Calculated properties

We ran DD-RSH-CAM on orthorhombic SrZnO2 (strontium zincate) (Cmcm) (lattice parameters set to BaZnO2 values) and found that its calculated band gap is 4.38 eV. As measured, SrZnO2 (Pnma) has a band gap of 3.95 eV (nanostructure, optical absorption edge).
When monoclinic Al3InNP2As (Pm) is calculated with DFT-HSE06, the calculated band gap is 0.00 eV.
We ran N12 on trigonal Sn3S4Te2 (P-3m1) and found that its calculated band gap is 0.00 eV.
When rhombohedral MgGeN2 (magnesium germanium nitride) (R3m) (under biaxial strain of +1% in the (10-10) plane) is calculated with N12-SX, the calculated band gap is 1.60 eV. Experimentally, MgGeN2 (Pna21) has a band gap of 4.28 eV (film, optical transmittance).
We ran EV93 on tetragonal SrGa2S4 (strontium gallium sulfide) (I422) and found that its calculated band gap is 3.14 eV. In experiments on SrGa2S4 (orthorhombic, Fddd), the band gap is 4.4 eV.
When tetragonal SnTiGe2Te2 (P4mm) is calculated with DFT-PBEsol, the calculated band gap is 0.00 eV.
When half-Heusler TiCoAs (F-43m) (16 GPa) is calculated with DFT-HSE06, the calculated band gap is 1.92 eV.
We ran DFT-r2SCAN on orthorhombic Ta2NbAsSb2 (Amm2) and found that its calculated band gap is 0.00 eV.
We ran DD-r²SCANH on orthorhombic YNbO4 (yttrium orthoniobate) (Cmc21) and found that its calculated band gap is 5.21 eV. In experiments on YNbO4 (C2/c), the band gap is 4.1 eV (powder, absorption edge and luminescence excitation).
We ran GW (G0W0 from r²SCAN) on monoclinic Ga2SeTe2 (Cc) (under biaxial strain of -1.5% in the (010) plane) and found that its calculated band gap is 2.09 eV. Measurements on unstrained Ga2SeTe2 (defect zincblende with ordered vacancy planes, F-43m) find a band gap of 1.22 eV (optical transmission and reflectance).
When rhombohedral ordered BeS0.2Te0.8 (R3m) is calculated with HSEsol, the calculated band gap is 2.30 eV.
We ran rMS-RPBEl on TiCuSiP (P4/nmm) and found that its calculated band gap is 0.00 eV.